Calculated properties

Crystal	Symmetry	System	Theory	Volume [Å³ per atom]	measured
SnAg2BeTe4	#121	-	MS0	30	-
ZnC2N2S2	#12	-	DFT-LDA	16	-
Ir3Cu	#65	-	optB88-vdW	14	-
InPtZrLi	#216	(001) biaxial strain, ε = -1%	AM05	17	-
alpha-Zr2N2S	-	-	DFT-LDA	14	volume = 14.43 Å³/atom (diffraction)
Mn2AlPd9	P-3m1	-	DFT (r2SCAN)	15	-
GaMgNO	#29	-	DFT (PBEsol)	12	-
CaSrS2	#166	(10-10) biaxial strain, ε = +2%	DFT (PBEsol)	25	-
Au4Nb	#87	-	hybrid DFT (HSE06)	17	-
W2Pb3N6	#139	-	DFT (r2SCAN)	15	-
Pb2Sn2HgS5	Cm	-	DFT (PBEsol)	25	-
Cu5Au3	#65	-	MS1	13	-
ZnCdMgS3	#44	-	DFT (PBEsol)	22	-
Zn2Cd3Se4Te	#8	under 4 GPa	DFT (r2SCAN)	26	-
Ni4Ta	#87	-	rev-vdW-DF2	12	-
Pb3Sn2Si3	#35	-	PET-MAD-S 1.6 (machine-learned potential)	31	-
BiCa2K2As	#99	(001) biaxial strain, ε = +1.5%	DFT-LDA	35	-
YRbTe2	#164	-	DFT (PBEsol)	36	-
AlGaBN3	#44	-	hybrid DFT (HSE06)	9	-
Ru2NbTi	#12	-	GAM	15	-
In4GaP2As3	#44	-	DFT (r2SCAN)	26	-
CTe2	Pa-3	at 3 GPa	HSE06+D3(BJ)	27	-
AgNb5	#65	-	hybrid DFT (HSE06)	18	-
FeB	P-6m2	+0.75% biaxial strain in the (11-20) plane	PET-OMAD-S (machine-learned potential)	8	unstrained FeB (Pnma): volume = 8.23 Å³/atom (300 K, diffraction)
AuAsTe4	#12	under 6 GPa	DFT (r2SCAN)	25	-
PtMgO3	#161	-	optB86b-vdW	11	-
Al2InNAs2	#119	-	DFT (PBEsol)	19	-
BeLi2Br4	I-42m	-	M06-SX	26	-
Rh2AgIn3	P4/mmm	-	DFT (r2SCAN)	18	-
InTa	#198	-	DFT (PBEsol)	20	-
FeB-type HfSi	-	-	DFT (PBEsol)	17	volume = 16.97 Å³/atom (diffraction)
K5NaO2Po	P4/mmm	-	DFT-LDA	30	-